Calculations on Fe3Co2Ni5 (P3m1, #156) with DFT-HSE06 yield a mean density of states in a window of roughly ±0.4 eV centred on E_F of 0.461 states/eV per atom, a spin polarization near E_F of -53.53 % and a max. atomic spin moment m_s of 3.120 μ_B.
With MACE-MPA-0+D3(BJ) (machine-learned potential), we obtain for Hg incorporated on the Cd sublattice (site 1 of 3) in Cd3SbBr3 (Pm, #6) (on 1 of 12 sublattice sites) an energy of substitution of 0.44 eV.
With DFT-HSE06, we obtain for Mg2AgInS4 (Cm, #8) a smallest interatomic separation of 2.407 angstrom.
With DFT-r2SCAN, we obtain for a Mg2NiAg(110) slab (P4/mmm, #123) (d_slab = 10.8 Å) a mean density of states in a window of roughly ±0.2 eV centred on E_F of 0.450 states/eV per atom.
With rev-vdW-DF2, we obtain for Bi incorporated on the Nb sublattice in Nb3Te4 (P6_3/m, #176) (on 1 of 12 sublattice sites) a mean density of states in a window of roughly ±0.4 eV centred on E_F of 0.487 states/eV per atom.
With optB86b-vdW, we obtain for neutral Pb on the Sn site (next to 6 S) in Pb3SnS3Se (Cm, #8) (supercell size: 48 atoms, reference: pure elements) (remark: doubtful: it includes the strain energy of another functional's geometry) a ΔE_f of -0.17 eV.
Calculations on the (010) surface of MgPt2Si2 (C2/m) (10.3 Å film) with r2SCAN+SOC (remark: doubtful: it includes the strain energy of another functional's geometry) yield an E_surf of 2.12 J/m^2.
With DFT-r2SCAN, we obtain for a RbLiRuF6(11-20) slab (P312, #149) (d_slab = 7.9 Å) an ionization potential of 6.11 eV.
Calculations on Ba4SrAu (P2_1/m, #11) with DFT-r2SCAN yield a calculated HOMO-LUMO gap of 0.000 eV.
Calculations on a RbFeS2(001) slab (C2/c, #15) (d_slab = 9.5 Å) with DFT-PBEsol yield a net spin moment of 0.50 μ_B/atom.
With MVS, we obtain for a BaMg5Au2(010) slab (Immm, #71) (d_slab = 12.4 Å) a mean density of states in a window of roughly ±0.2 eV centred on E_F of 0.560 states/eV per atom.
With DFT-PBEsol, we obtain for SnPb2Cd2S5 (Cm, #8) a volume of 23.0 Å³/atom.
Measurements on undoped CuBS2 (I-42d) find a band gap of 3.61 eV (powder, UV-Vis diffuse reflectance). Calculations on Cd incorporated on the Cu sublattice in chalcopyrite CuBS2 (on 1 of 10 sublattice sites) with DFT-PBEsol yield a calculated maximum bandgap in the neighbourhood of the Fermi energy of 1.519 eV and a calculated HOMO-LUMO gap of 0.000 eV.
Calculations on double perovskite NaBa2O6I with DFT-PBEsol yield a heat of formation of -1.80 eV per atom.
Calculations on the (110) surface of thortveitite-type Ca2As2O7 (C2/m) (11.1 Å film) with DFT-HSE06 (remark: doubtful: the cells may differ in a second way, such as a distortion that only some of them made, so their differences needn't come from the stated change) yield a calculated band gap E_g of 5.67 eV.
With SOGGA, we obtain for a neutral lattice vacancy (site 1 of 2) in Ru (R-3m, #166) (supercell size: 36 atoms, reference: pure elements) (remark: doubtful: it includes the strain energy of another functional's geometry) a ΔE_f of 3.08 eV.
Calculations on a neutral vacancy on the Ti sublattice (next to 4 Cu, 2 Mo and 8 Ti) in Ti5MoCu2 (I4/mmm, #139) (32-atom simulation cell) with DFT-r2SCAN yield a mean radial shift ⟨Δr⟩ of the defect's first neighbours (negative if inward) of -0.150 angstrom and a max. displacement of host atoms of 0.612 angstrom.
With DFT-PBEsol, we obtain for LuIrSn (P-62m, #189) a mean density of states in a window of roughly ±0.2 eV centred on E_F of 0.550 states/eV per atom.
Calculations on a HgZnS2(010) slab (Pna2_1, #33) (d_slab = 11.9 Å) with DFT (LDA) (remark: doubtful: it includes the strain energy of another functional's geometry) yield an E_surf of 0.50 J/m^2.
Calculations on a sheet of SnO (Pca21) (1 layer) with EV93 yield an average electron effective mass of 0.75 m0.
Calculations on Mo9Pt2Ag (P2/m, #10) with DFT-HSE06 yield a mean density of states in a window of roughly ±0.4 eV centred on E_F of 0.608 states/eV per atom.
Calculations on V3SnO8 (P1, #1) with r2SCAN+rVV10 yield a max. atomic spin moment m_s of 0.977 μ_B.
Calculations on F incorporated on the C sublattice in tetragonal YC2 (on 1 of 16 sublattice sites) with DFT-PBEsol yield a mean density of states in a window of roughly ±0.4 eV centred on E_F of 0.246 states/eV per atom.
Calculations on a neutral Ag-on-Rh antisite in Ca2RhAgN (P4/mmm) (30-atom cell, from the pure elements) with PET-OMAD-S (machine-learned potential) yield a ΔE_f of 1.65 eV.
With N12-SX, we obtain for the (100) surface of Sr2TeH2 (I4/mmm) (12.3 Å film) an electron affinity of 1.63 eV.
With DFT-r2SCAN, we obtain for a La3Rh2PtSn3(10-10) slab (P-62m, #189) (d_slab = 12.9 Å) an electron work function of 2.64 eV.
With LDA (VWN), we obtain for Mg4CuGa (C2/c, #15) a mean density of states in a window of roughly ±0.4 eV centred on E_F of 0.395 states/eV per atom.
With DFT-HSE06, we obtain for a TlCO2H(001) slab (Pnna, #52) (d_slab = 5.8 Å) an electron affinity of 3.14 eV.
Calculations on Zn3CdSSe2Te (Ima2, #46) with MACE-MPA-0 (machine-learned potential) yield a volume of 25.8 Å³/atom.
Calculations on Sb2AsS2 (C2/m, #12) with r2SCANh+SOC yield a calculated maximum bandgap in the neighbourhood of the Fermi energy of 0.722 eV and a calculated HOMO-LUMO gap of 0.722 eV.
With DFT (LDA), we obtain for a Ca4PtAu(101) slab (P4/mmm, #123) (d_slab = 16.2 Å) an electron work function of 2.86 eV.
With DFT-r2SCAN, we obtain for the (100) surface of La2Sc2Sb2P (I4/mmm) (9.6 Å film) an electron work function of 3.18 eV.